At the PBEsol+D3(BJ) level, MgS3Se2Zn4 [R3m] (+1.2% uniaxial strain along [1-100]) shows an atomic volume of 21.2 Å^3/atom.
At the BEEF-vdW level, the indium aluminum antimonide InAlSb2 [Pmmn] shows an atomic volume of 26.5 Å^3/atom.
According to SevenNet-l3i5 (machine-learned potential), the Mg-Cu-Al-Zn compound Mg8Cu2AlZn [P422] (+0.5% uniaxial strain along [001]) has an atomic volume of 19.4 Å^3/atom.
According to PBEsol, the scandium niobium vanadium silicide Sc4NbV3Si4 [I-42m] has an atomic volume of 16.6 Å^3/atom.
At the r2SCAN+D3(BJ) level, S2Se4SiSn2 [P3m1] shows an atomic volume of 23.5 Å^3/atom.
According to r2SCAN+D3(BJ), BiF5N2 [Immm] has an atomic volume of 17.6 Å^3/atom.
According to PET-OMat-S (machine-learned potential), the iron carbide Fe2C [I4/mcm] has an atomic volume of 8.7 Å^3/atom.
According to OFR2, the Hf-Ti-Rh compound Hf2Ti3Rh [R-3m] has an atomic volume of 17.6 Å^3/atom.
According to HSE06, BiIn6SbTe4 [C2/m] has an atomic volume of 29.6 Å^3/atom.
According to MACE-MPA-0 (machine-learned potential), BrCl5Cs2Ru [I4mm] has an atomic volume of 34.4 Å^3/atom.
At the WC level, HgInPTe [R3m] shows an atomic volume of 29.5 Å^3/atom.
According to LDA, ZrNi2Hg3 [P6/mmm] has an atomic volume of 17.7 Å^3/atom.
According to SCAN, the zirconium palladium antimonide Zr2PdSb3 [P-4m2] (+3% biaxial strain in the (001) plane) has an atomic volume of 22.8 Å^3/atom.
According to BEEF-vdW, SbInO3 [R3c] has an atomic volume of 16.3 Å^3/atom.
At the r2SCAN level, the potassium rubidium aluminum silicide KRbAl2Si2 [P4mm] shows an atomic volume of 26.2 Å^3/atom.
At the HISS level, the Y-Zn compound Y5Zn [P4/mmm] shows an atomic volume of 31.0 Å^3/atom.
According to r2SCAN, the Ti-Pd-Zn compound TiPd3Zn2 [P4/mmm] has an atomic volume of 14.4 Å^3/atom.
According to HSE06, In4GaP2Sb3 [R3m] (-1% biaxial strain in the (0001) plane) has an atomic volume of 29.5 Å^3/atom.
At the HISS level, the Zr-Cr-Mn compound ZrCr2Mn [F-43m] shows an atomic volume of 13.2 Å^3/atom.
At the SevenNet-l3i5 (machine-learned potential) level, BeAuVO4 [I-4] shows an atomic volume of 13.5 Å^3/atom.
At the HISS+SOC level, the sodium bismuth hafnium oxide NaBiHf2O6 [Imm2] shows an atomic volume of 13.1 Å^3/atom.
At the CHGNet 0.3.0 (machine-learned potential) level, AlGe2Sb [I-42d] (remark: doubtful: it relaxed to a cell whose proportions differ from the given one's by over 8%) shows an atomic volume of 26.5 Å^3/atom.
At the r2SCAN level, In7N3Sb4 [R3] shows an atomic volume of 24.7 Å^3/atom.
According to CHGNet 0.3.0 (machine-learned potential), the vanadium molybdenum oxide V2MoO8 [Cmm2] (+2% uniaxial strain along [001]) has an atomic volume of 13.9 Å^3/atom. When unstrained V2MoO8 (Cmm2) is measured, the volume is 13.18 Å³/atom (diffraction).